Calculated properties

GGA-PBEsol predicts that In5AlP4As2 in P3m1 (-3% biaxial strain in the (0001) plane) has a calculated Eg of 0.32 eV.
HSE06 gives HfZrS2TeSe in Pm, #6 (-2.4% biaxial strain in the (001) plane) a calculated Eg of 0.00 eV.
WC gives V3Pb in P63/mmc, #194 a calculated Eg of 0.00 eV. When V3Pb (A15, Pm-3n) is measured, the band gap is 0 eV (a metal, no gap).
GGA-PBE predicts that VNbCo6 in P4/mmm has a calculated Eg of 0.00 eV.
GGA-PBE gives PdZnPb2O6 in R3, #146 (on the lattice of CuZnPb2O6) a calculated Eg of 0.34 eV.
HSE06 predicts that wurtzite MgTe in P63mc, #186 has a calculated Eg of 3.13 eV. When it is measured, the band gap is 3.49 eV (β, wurtzite, direct).
GGA-PBEsol gives a sheet of Re2VS4Se2 (+2% biaxial strain in its plane) a calculated Eg of 0.00 eV.
GW (G₀W₀@PBE) gives alpha-quartz GeO2 in P3221, #154 a calculated Eg of 5.97 eV. Measurements on it find a band gap of 6.6 eV (hexagonal, quartz type).
rev-vdW-DF2 predicts that AlBN2 in Pmm2 has a calculated Eg of 2.37 eV.
GGA-PBEsol predicts that Sr2ZnN2 in I4/mmm, #139 (+2% biaxial strain in the (100) plane) has a calculated Eg of 0.61 eV.
GGA-PBE predicts that InGaPSb in Pmm2, #25 (-2.4% biaxial strain in the (100) plane) has a calculated Eg of 0.00 eV.
HSE06@PBE gives Ge4S2SeTe in Pm (-1% biaxial strain in the (001) plane) a calculated Eg of 0.72 eV.
HSE06@PBE predicts that Cd2ZnSe3 in Imm2, #44 has a calculated Eg of 1.61 eV. In the lab, Cd2ZnSe3 (alloy, P63mc) shows a band gap of 1.99 eV (295 K, photoluminescence).
GGA-PBE predicts that HfTaNbN3 in Cm, #8 (+2.25% shear strain between [001] and [010]) has a calculated Eg of 0.00 eV.
revPBE gives InAlO2 in R-3m, #166 a calculated Eg of 0.00 eV.
HSE06@PBE predicts that HfZrSe4 in P21/m, #11 has a calculated Eg of 1.48 eV.
GGA-PBEsol gives EuVO2S in P4/mmm a calculated Eg of 0.00 eV.
rSCAN predicts that In2CS in P3m1, #156 (+2% biaxial strain in the (0001) plane) has a calculated Eg of 0.00 eV.
HSE06 gives InScO3 in R3c (on the lattice of GaScO3) a calculated Eg of 5.07 eV.
GGA-PBE predicts that ScTaO4 in P-4m2, #115 (on the lattice of YTaO4) has a calculated Eg of 2.60 eV.
HSE06 gives SiO2 in Pna21 a calculated Eg of 7.42 eV. Experimentally, SiO2 (amorphous) has a band gap of 9.3 eV (photoconductivity).
HSE06@PBE predicts that Cd2BiAsS6 in P-31c, #163 has a calculated Eg of 0.84 eV.
GGA-PBEsol gives Al4PAs3 in Pmm2, #25 (-0.8% biaxial strain in the (001) plane) a calculated Eg of 1.13 eV.
GGA-PBE gives Li2NbBiO6 in R3, #146 a calculated Eg of 1.60 eV.